First-principles data

1. MoTaS4 (space group P-6m2): rev-vdW-DF2 volume 18.6 Å³ per atom
2. FeScO3 (space group R-3), in the GaFeO3 lattice: GGA-PBEsol net magnetic moment 0.00 μB per atom
3. brucite-type H2CoO2, -1% isotropic strain within the (0001) plane: r2SCAN+rVV10 spin polarisation near the Fermi level -100 %, largest spin moment on one atom 2.704 μB, energy relative to the unstrained cell 0.739 meV/atom, mean in-plane stress, positive in tension -1.761 GPa
4. RbKAu6S4 (space group Cm), -0.75% uniaxial strain along [001]: GGA-PBE calculated band gap 1.32 eV
5. NiCo2RuSi8 (space group C2/m), pressurized to 3 GPa: SevenNet-0 (machine-learned potential) volume 13.3 Å³ per atom
6. AlInO3 (space group Cc), uniaxially strained by +3% along [010]: GGA-PBE (remark: doubtful) hole mass (harmonic mean over directions) 8.683 m_e
7. ordered Sc0.25Al0.75N (space group Cm): B3LYP calculated band gap 5.59 eV
8. CaCN2 (space group R-3m), +1.2% uniaxial strain along [11-20]: GGA-PBE volume 15.0 Å³ per atom [lab value: unstrained CaCN2 (R-3m): volume = 14.54 Å³/atom (diffraction)]
9. Pt3HfSi4 (space group Pm): r²SCAN mean distance from the Hf site to its 10 nearest neighbours 2.774 Å
10. FeCoPd (space group P3m1), -2% uniaxial strain along [0001]: GGA-PBEsol mean transverse strain 0.882 %
11. HgO (space group P3221): HSE06@PBE calculated smallest direct gap 2.362 eV
12. A15 PtCr3, starting from the Pm-3n structure: PET-OMat-S (machine-learned potential) formation energy 0.00 eV per atom
13. Ga2B2N3As (space group P-6m2), in the Al2B2N3As lattice: rev-vdW-DF2 calculated band gap 0.65 eV
14. CuAl2 (space group I4/mmm), uniaxially strained by +1% along [100]: GGA-PBE density of states within about 0.2 eV of the Fermi level 0.367 states/eV per atom, uniaxial stress, positive in tension 1.264 GPa
15. SnPdAu2 (space group C2/m), pressurized to 0.5 GPa: MACE-MPA-0 (machine-learned potential) volume 19.1 Å³ per atom
16. Ga7PAs6 (space group R3m), -3.6% biaxial strain in the (0001) plane, other dimensions held: PBE+D3(BJ) mean electron effective mass 0.06 electron masses
17. B4Al2N5P (space group P3m1): revPBE (remark: doubtful) density of states within about 0.4 eV of the Fermi level 0.067 states/eV per atom
18. rutile NbO2 (space group P42/mnm): DFT-LDA density of states within about 0.2 eV of the Fermi level 0.495 states/eV per atom
19. MgGeSi2O7 (space group C2): GGA-PBE density 3.770 g/cm³, mean distance to the nearest neighbour 1.696 Å, lattice constant a 6.441 Å, lattice constant b 8.093 Å, lattice constant c 4.609 Å, β of the conventional cell 103.6 °
20. OsSr2GeO6 (space group Fm-3m): r²SCAN density of states within about 0.2 eV of the Fermi level 0.339 states/eV per atom, spin polarisation near the Fermi level -98.13 %, largest spin moment on one atom 1.419 μB
21. GaNaK2P2 (space group Ibam), uniaxially strained by +3% along [010]: PBE+D4 volume 25.6 Å³ per atom [lab value: unstrained GaNaK2P2 (Ibam): volume = 25.56 Å³/atom (diffraction)]
22. PbSb2O6-type CaSb2O6: GGA-PBEsol volume 13.5 Å³ per atom [lab value: volume = 13.27 Å³/atom (294 K, diffraction)]
23. YScSi2O7 (space group C2), -1% biaxial strain in the (001) plane: GGA-PBE longest distance from Si to its first shell of neighbours 1.647 Å, strain normal to the (001) plane 1.043 %
24. tetradymite-type Sb2SeTe2, +1.6% isotropic strain within the (0001) plane: r2SCAN+D3(BJ) energy relative to the unstrained cell 3.972 meV/atom, mean in-plane stress, positive in tension 1.293 GPa
25. Hf3SiO8 (space group Immm), biaxially strained by -2.25% in the (100) plane, cell otherwise fixed: r²SCAN hole mass (harmonic mean over directions) 1.635 m_e, energy relative to the unstrained cell 20.24 meV/atom, mean in-plane stress, positive in tension -13.16 GPa
26. Mo3Zr3Si2 (space group R32), biaxially strained by +2% in the (0001) plane, cell otherwise fixed: PET-OMAD-S (machine-learned potential) energy relative to the unstrained cell 15.05 meV/atom, mean in-plane stress, positive in tension 6.980 GPa
27. NbTi2Zr2N5 (space group C2/m), -3% isotropic strain within the (001) plane: DFT-LDA density of states within about 0.2 eV of the Fermi level 0.378 states/eV per atom
28. InGaCu2O4 (space group P-3m1): GW (G0W0@PBE) calculated band gap 1.59 eV
29. ordered Hf0.8Ti0.2C (space group Immm), +1.6% isotropic strain within the (100) plane: r²SCAN density of states within about 0.2 eV of the Fermi level 0.126 states/eV per atom, energy relative to the unstrained cell 10.73 meV/atom, mean in-plane stress, positive in tension 8.786 GPa
30. W4VN5 (space group P-6m2), -1.5% isotropic strain within the (0001) plane: GGA-PBE volume 9.9 Å³ per atom
31. AlCo2O4 (space group Imma): PBE+U formation energy -2.14 eV per atom
32. Ga3InTe2Se2 (space group P3m1): PBE+D3(BJ) (remark: doubtful: the gap is so narrow that the bands may be inverted) hole mass (harmonic mean over directions) 0.115 m_e